Calculated properties

With DFT-PBE, we obtain for Co4Cu3Al7 (space group P3m1) (under uniaxial strain of -0.8% in the [11-20] direction) an atomic volume of 13.2 Å^3/atom. Calculations on TiMoS4 (space group P2/m) (+2% (001) biaxial strain) with PBE+D3(BJ) yield an atomic volume of 18.4 Å^3/atom. With PET-OMAD-S (machine-learned potential), we obtain for CsBaInP2 (space group P-4m2) an atomic volume of 40.4 Å^3/atom. Calculations on HfZrTi2Si8 (space group Amm2) (-2% (001) biaxial strain) with DFT-PBEsol yield an atomic volume of 14.7 Å^3/atom. With revPBE, we obtain for GaAl2 (space group I4/mmm) an atomic volume of 17.3 Å^3/atom. Calculations on Sc2InGaSe6 (space group R3) with MACE-MPA-0 (machine-learned potential) yield an atomic volume of 24.4 Å^3/atom. Calculations on KGeAsCl2 (space group P-6m2) (at 1.5 GPa) with revPBE yield an atomic volume of 30.1 Å^3/atom. With DFT-PBEsol, we obtain for In2B2P3As (space group Pmm2) (-0.75% (100) biaxial strain) an atomic volume of 17.9 Å^3/atom. With DFT (LDA), we obtain for Ti3SnC4 (space group P-43m) an atomic volume of 13.3 Å^3/atom. When TaC (Fm-3m) is measured, the volume is 11.04 Å³/atom (diffraction). Calculations on B1 TaC with DFT (r2SCAN) yield an atomic volume of 11.1 Å^3/atom. With DFT (r2SCAN), we obtain for Pb3CdSe4 (space group C2/m) an atomic volume of 27.8 Å^3/atom. Experimentally, SrNbO3 (Pnma) has a volume of 13.07 Å³/atom (diffraction). With MACE-MPA-0 (machine-learned potential), we obtain for cubic SrNbO3 an atomic volume of 13.6 Å^3/atom.